Calculated properties

Calculations on fcc Al (initially FCC) with PW91 yield a density of states within about 0.2 eV of the Fermi energy of 0.411 states/eV per atom and a Fermi-surface average of v_F of 14.36 10⁵ m/s.
With GGA-PBE, we obtain for hexagonal Dy3Ni7B2 in P63/mmc, no. 194 a volume of 13.2 Å³ per atom. When Dy3Ni7B2 (P63/mmc) is measured, the volume is 13.33 Å³/atom (diffraction).
Calculations on trigonal Cd6S3Se2Te in P3m1, no. 156 ((0001) in-plane biaxial strain of +1.5%) with GGA-PBEsol yield a calculated bandgap energy of 0.00 eV.
With LDA, we obtain for trigonal TiTaNbC3 in P3m1, no. 156 ((10-10) in-plane biaxial strain of +2.25%) a cell length c of 7.721 Å, a mass per unit volume of 9.189 g/cm3, an average nearest-neighbor distance of 2.178 Å, a smallest first-neighbour distance of titanium of 2.155 Å, a longest Ti bond length in the first coordination shell of 2.213 Å and a strain perpendicular to the (10-10) plane of -1.341 %.
Calculations on clinopyroxene MgGeO3 in C2/c, no. 15 with LDA yield an electron effective mass of 0.35 m_e.
With optB88-vdW, we obtain for cubic SrTiO3 in Pm-3m, no. 221 a Poisson's ratio (Voigt–Reuss–Hill average) of 0.237, a v_L (polycrystal) of 8.096 km s⁻¹, a transverse acoustic velocity v_T in polycrystalline form of 4.753 km s⁻¹ and a Debye temperature from elastic constants of 682.5 K. In the lab, it shows a Poisson's ratio of 0.23, a longitudinal speed of sound of 8.03 km/s (perovskite, isotropic aggregate value), a transverse speed of sound of 4.78 km/s (perovskite structure, polycrystal) and a Debye temperature of 689.6 K (perovskite, 298 K, from elastic constants, from room-temperature elastic constants).
With LDA, we obtain for ZrWN in Cm an enthalpy of formation of -1.06 eV per atom.
With HSE, we obtain for tetragonal CdO in P42/mnm, no. 136 a calculated bandgap energy of 1.13 eV. Measurements on CdO (phase not stated) find a band gap of 0.84 eV (100 K, indirect, thermoreflectance).
Calculations on monoclinic AsGaAl2N4 in Pm, no. 6 with MACE-MPA-0 (machine-learned potential) yield an enthalpy of formation of -0.56 eV per atom.
With GGA-PBE, we obtain for SrZrGaSb in Amm2 (-2% uniaxial strain along [100]) a lattice parameter along the a axis of 3.959 Å, a cell length b of 4.226 Å, a cell length c of 13.21 Å, a mass per unit volume of 5.567 g/cm3, an average nearest-neighbor distance of 2.911 Å and a smallest first-neighbour distance of zirconium of 2.895 Å.
With GGA-PBEsol, we obtain for tetragonal ordered PbHf0.5Ti0.5O3 in P4/mmm, no. 123 (pressure: 3 GPa) a ΔV/V of -1.564 %.
With SevenNet-0 (machine-learned potential), we obtain for a 2D slab of TiS2 (remark: without LO-TO splitting) a maximum zone-center phonon frequency (no LO-TO splitting) of 359 1/cm.